Calculated properties

When Sr₈AuN₄ (strontium gold nitride) (No. 166) (+1.2% shear strain between [11-20] and [0001]) is calculated with DFT (PBEsol), the density of states within about 0.4 eV of the Fermi level is 0.273 states/eV per atom, the energy relative to the unstrained cell is 0.102 meV/atom and the shear stress is 0.102 GPa. We ran optB88-vdW on Ru₆Al₄SiGe (No. 12) (-1% uniaxial strain along [100]) and found that its density of states within about 0.4 eV of the Fermi level is 0.556 states/eV per atom. When Cr₂Cu₂SbS₆ (No. 12) (spins up-up-down) is calculated with WC, the density of states within about 0.4 eV of the Fermi level is 0.192 states/eV per atom, the spin polarisation near the Fermi level is 11.13 %, the largest spin moment on one atom is 2.823 μB and the energy relative to the parallel start is 123.5 meV per Cr atom. When CoTaNbSb₃ (cobalt tantalum niobium antimonide) (No. 24) is calculated with DFT (PBEsol), the density of states within about 0.4 eV of the Fermi level is 0.878 states/eV per atom, the spin polarisation near the Fermi level is -11.87 % and the largest spin moment on one atom is 0.625 μB. When YRu4Si6 (I-42m) (-4.5% uniaxial strain along [110], other dimensions held) is calculated with rSCAN, the density of states within about 0.4 eV of the Fermi level is 0.320 states/eV per atom. When CuSeO₃ (No. 11) (on the lattice of AgSeO3) is calculated with r2SCAN meta-GGA, the density of states within about 0.4 eV of the Fermi level is 0.261 states/eV per atom, the spin polarisation near the Fermi level is -58.51 % and the largest spin moment on one atom is 0.518 μB. In the lab, unstrained CuSeO3 (monoclinic, P21/c) shows an ordered moment of 0.46 μB (for Cu, 1.5 K, neutron diffraction). When YBiS (P4/nmm) is calculated with DFT (PBEsol), the density of states within about 0.4 eV of the Fermi level is 0.134 states/eV per atom, the shear modulus (Hill average) is 36.09 GPa, the Young's modulus (Hill average) is 92.75 GPa, the highest zone-centre vibration of the computed cell is 288.6 cm⁻¹, the Poisson's ratio (Hill average) is 0.285 and the longitudinal speed of sound in a polycrystal is 4.030 km/s. When FeS₂I (No. 12) (+1.5% biaxial strain in the (001) plane) is calculated with DFT (PBEsol), the density of states within about 0.4 eV of the Fermi level is 0.840 states/eV per atom, the largest spin moment on one atom is 0.465 μB, the energy relative to the unstrained cell is 4.271 meV/atom and the mean in-plane stress, positive in tension is 2.403 GPa.